Calculated properties

Task: estimate the PBE0-1/3 result for Cs2SnBrCl3I2 [Amm2].
Answer: calculated band gap 3.43 eV

Q: What does PBEsol+DMFT give for Ga2MnPO8 [Cmmm]?
A: The calculated band gap is 0.00 eV.

Experiment gives SrTe (Fm-3m) at ambient pressure a refractive index of 2.408 (at 589 nm).
Q: What does TPSS give for B2 strontium telluride (at 2 GPa)?
A: The photon energy at which the absorption coefficient reaches 10 μm⁻¹ is 1.829 eV, the optical reflectance for 589 nm light is 29.76 %, the refractive index at a wavelength of 589 nm is 3.248, the imaginary refractive index (589 nm) is 0.673, the refractive index at a wavelength of 193 nm is 1.665 and the imaginary refractive index (193 nm) is 2.313.

Q: What does SevenNet-l3i5 (machine-learned potential) give for MnAgSe2 [R3m]?
A: The formation enthalpy is -0.27 eV/atom.

Q: What does HSE06 hybrid DFT give for TiCaAs2O8 [C2/m] (on the lattice of CaTiP2O8)?
A: The calculated minimum direct energy gap is 3.997 eV.

Task: estimate the vdW-DF-cx result for CuMn4Hf5 [P4/mmm].
Answer: density of states within about 0.2 eV of the Fermi energy 1.094 states/eV per atom, degree of spin polarisation around E_F -37.75 % and highest spin magnetic moment among all atomic sites 1.894 Bohr magnetons

Task: estimate the rVV10 result for UNI [P4/nmm] (remark: doubtful).
Answer: density of states within about 0.2 eV of the Fermi energy 1.199 states/eV per atom and degree of spin polarisation around E_F 100 %

Task: estimate the MS2 result for Pb2ScBiO6 [Fm-3m].
Answer: electron effective mass 0.35 m_0

Experiment gives unstrained CdTe (zincblende, F-43m) a band gap of 1.43 eV (298 K).
Task: estimate the B3LYP result for zinc-blende cadmium telluride [F-43m] (+4.5% shear strain between [001] and [110]).
Answer: calculated minimum direct energy gap 1.646 eV

Q: What does PET-MAD-S 1.6 (machine-learned potential) give for Ru2ScP2 [I4/mmm]?
A: The wavenumber of the lowest-lying optical phonon at the Brillouin zone centre (negative if imaginary) is 148.7 cm^-1.

Task: estimate the DFT (PBEsol) result for InV2N [P6_3/mmc].
Answer: D_calc 7.495 g/cm3, average nearest-neighbor distance ⟨d_NN⟩ 2.215 Å, a-axis length 2.990 Å, c lattice constant 13.20 Å and average of the 3 shortest interatomic distances from the V site 1.994 Å

Experimentally, InBi (P4/nmm) has a volume of 29.88 Å³/atom (diffraction).
Task: estimate the HISS+SOC result for InBi [P-6m2].
Answer: V/N 29.8 A^3/atom

Q: What does vdW-DF give for Zn5Ir6Al [Immm] (+2% uniaxial strain along [100], other dimensions held)?
A: The density of states within about 0.4 eV of the Fermi energy is 0.707 states/eV per atom.

Task: estimate the DFT (PBEsol) result for GaZr5Ge2 [I4/mcm] (on the lattice of Zr5GaSn2).
Answer: density of states within about 0.4 eV of the Fermi energy 0.966 states/eV per atom

Task: estimate the DFT (PBEsol) result for NiPdNa2O4 [P2/m] (spins up-up-down).
Answer: net spin moment 0.08 μB/atom

Task: estimate the GW (G0W0 from r2SCAN) result for SnGa2Al2O8 [C2/m].
Answer: calculated band gap 5.41 eV

Q: What does HSE06 hybrid DFT give for Zn3Mg2SSe4 [R3m] (+1.5% biaxial strain in the (10-10) plane)?
A: The calculated band gap is 2.54 eV.

Task: estimate the GFN1-xTB (tight binding) result for TiNb9 [P4/mmm].
Answer: V/N 18.6 A^3/atom

Q: What does PBEsol+DMFT give for FePdSb [P4/nmm]?
A: The largest paramagnetic-state d-shell local moment at long times is 2.336 Bohr magnetons and the instantaneous d-shell moment (maximum over sites) is 2.619 Bohr magnetons.

Task: estimate the EAM (force field) result for Al6Co [R-3m].
Answer: second-order elastic constant C44 29.63 GPa, ν_VRH 0.314, polycrystalline P-wave velocity 5.968 km s⁻¹, polycrystalline transverse sound velocity 3.107 km s⁻¹ and θ_D from elastic constants 412.5 K

Task: estimate the mBEEF result for Ni8CoFe3 [Cmmm] (+1% biaxial strain in the (001) plane).
Answer: density of states within about 0.4 eV of the Fermi energy 0.532 states/eV per atom, degree of spin polarisation around E_F -47.67 % and highest spin magnetic moment among all atomic sites 3.113 Bohr magnetons

Experiment gives GaMn3 (cubic D0_3, Fm-3m) a saturation moment per atom of 0.133 μB (film, 300 K, on V-buffered MgO, possible atomic disorder).
Q: What does DFT-LDA give for cubic GaMn3 [Fm-3m]?
A: The net spin moment is 0.03 μB/atom.

Q: What does HSE12 give for Si4AsN3O2 [P1] (P1 order with 46% unlike pairs)?
A: The calculated band gap is 4.76 eV.

Q: What does PET-OMAD-S (machine-learned potential) give for ZnPb4Se4Te [P3m1]?
A: The wavenumber of the lowest-lying optical phonon at the Brillouin zone centre (negative if imaginary) is 22.11 cm^-1.

Q: What does HSE06 hybrid DFT give for Ni3Co6WTi2 [R3m]?
A: The calculated band gap is 0.00 eV.

Q: What does HSE06+D3 give for C8H20Cu2I2N4S4 [P-1] (+1.5% biaxial strain in the (010) plane)?
A: The longest N–X distance (X = first-shell neighbor) is 1.017 Å.

Q: What does MS2 give for titanium monosilicide [Cmmm]?
A: The density of states within about 0.2 eV of the Fermi energy is 0.515 states/eV per atom and the mean magnitude of the group velocity on the Fermi surface is 4.535 10⁵ m/s.

Task: estimate the r2SCAN meta-GGA result for Zn3Hg2MgTe6 [Pmm2] (at 2 GPa).
Answer: V/N 30.3 A^3/atom

Q: What does r2SCAN meta-GGA give for Al3AgNi [Cm]?
A: The formation enthalpy is -0.20 eV/atom.

Task: estimate the WC result for Zn4S2SeTe [P4/mmm].
Answer: density of states within about 0.2 eV of the Fermi energy 0.238 states/eV per atom

Task: estimate the r2SCAN+D3(BJ) result for C28H26N4S4 [P-1] (at 3 GPa).
Answer: calculated minimum direct energy gap 0.848 eV

Q: What does HSE06 hybrid DFT give for Zn2SrK2Se3S [P1] (P1 order with 41% unlike pairs)?
A: The calculated band gap is 2.67 eV.